HSE06+BSE gives the rubidium potassium iodide Rb2KI3 (space group P-3m1, no. 164) a BSE refractive index at 589 nm of 1.911.

mBEEF predicts that the Mo-Cu-Al compound Mo2CuAl5 (space group P4/mmm, no. 123) (remark: doubtful: it includes the strain energy of another functional's geometry) has a ΔE_f of -0.32 eV atom⁻¹.

PBEsol gives MgSnAsP (space group I212121) a compression modulus of 55 GPa.

TM gives the Fe-Ir compound FeIr3 (space group P4/mmm, no. 123) ((110)-plane biaxial strain: +3.6%, cell clamped out of plane) a magnetic moment per atom of 0.00 Bohr magnetons per atom.

r2SCAN+rVV10 predicts that the tin mercury lead sulfide Sn3Hg2PbS6 (space group P-31m, no. 162) has a ΔE_f of -0.40 eV atom⁻¹.

r2SCAN gives the indium gallium aluminum nitride InGa2Al3N6 (space group P3m1, no. 156) a mass density of 5.026 g/cm^3, a mean nearest-neighbor separation of 1.922 Å, a cell parameter a of 3.195 Å, a cell parameter along the c axis of 15.66 Å and an average N-site bond length (4 nearest neighbors) of 1.960 Å.

LC-ωPBE gives Li2SnSSe2 (space group Imm2, no. 44) a lowest optical phonon frequency at Γ (imaginary shown as negative) of 52.68 cm-1.

r2SCAN predicts that Tl3AsO4 (space group P63, no. 173) has a mass density of 7.255 g/cm^3, a mean nearest-neighbor separation of 2.005 Å, a cell parameter a of 8.738 Å and a cell parameter along the c axis of 5.206 Å. When it is measured, a = 8.526, c = 5.238 Å (single crystal, 298 K, single-crystal X-ray diffraction).

HSE06 predicts that L10 VPt (biaxial ε_∥ = +2%, (001) plane) has a lowest optical phonon frequency at Γ (imaginary shown as negative) of 170.3 cm-1.

rev-vdW-DF2 predicts that the Sr-Ru-Ga compound Sr2RuGa (space group R3m, no. 160) (remark: without LO-TO splitting) has a maximum zone-center phonon frequency (no LO-TO splitting) of 233 cm-1.

r2SCAN+D3(BJ)-ATM gives In2BAlAs4 (space group R3m, no. 160) a D(E) averaged from about 0.2 eV below to about 0.2 eV above E_F of 0.035 states/eV per atom.

r2SCAN gives NaInS2 (space group P-3m1) a volume of 21.1 Å³ per atom. Experiment gives NaInS2 (R-3m) a volume of 20.76 Å³/atom (diffraction).

AM05 gives Li3Ag2AuAt6 (space group P31m, no. 157) (remark: doubtful: it includes the strain energy of another functional's geometry) a ΔE_f of -0.66 eV atom⁻¹.

HSE06 predicts that the copper mercury titanium selenide Cu2HgTiSe4 (space group I-42m, no. 121) has a volume of 23.7 Å³ per atom.

HSE06 predicts that Zn2SiO4-V (space group Imma) has a calculated energy gap of 4.22 eV. In the lab, Zn2SiO4 (willemite, R-3) shows a band gap of 5.4 eV.

HSE06 gives the Ag-In-Sn compound AgInSn2 (space group P4/mmm, no. 123) (remark: without LO-TO splitting) a maximum zone-center phonon frequency (no LO-TO splitting) of 104 cm-1.

HSE06 gives rhombohedral Ni3C (biaxial ε_∥ = +2%, (10-10) plane) a calculated energy gap of 0.00 eV.

MACE-MPA-0 (machine-learned potential) gives the niobium ruthenium silicide NbRuSi (space group P4/nmm, no. 129) a ΔE_f of -0.55 eV atom⁻¹.

HISS predicts that Pb2ZrTiO6 (space group Cm) (-3% biaxial strain in the (010) plane) (remark: without LO-TO splitting) has a maximum zone-center phonon frequency (no LO-TO splitting) of 824 cm-1.

SG4 predicts that Ba2ZnTeO6 (space group Fm-3m, no. 225) has a refractive index difference n_e − n_o of 0.000.

r2SCAN+D3(BJ) predicts that BF2 (space group P21/c, no. 14) (remark: without LO-TO splitting) has a maximum zone-center phonon frequency (no LO-TO splitting) of 1413 cm-1.

r2SCAN predicts that the yttrium tungsten oxide YWO4 (space group C2/c, no. 15) has a D(E) averaged from about 0.4 eV below to about 0.4 eV above E_F of 0.436 states/eV per atom.

HSE06 predicts that HfNbAsP (space group P63mc, no. 186) has a calculated energy gap of 0.00 eV.

PBEsol gives the Pd-In compound PdIn2 (space group I4/mcm, no. 140) (biaxial ε_∥ = +1.6%, (100) plane) a lowest optical phonon frequency at Γ (imaginary shown as negative) of 74.61 cm-1.